First-principles data

1. zinc diarsenide (ZnAs$_2$) [I4$_1$22, tetragonal]: r2SCAN volume per atom 21 Å^3/atom [measured: ZnAs2 (P21/c): volume 23.29 Å³/atom (diffraction)]
2. BaCu3S3 [Pm-3n]: r2SCAN volume per atom 19 Å^3/atom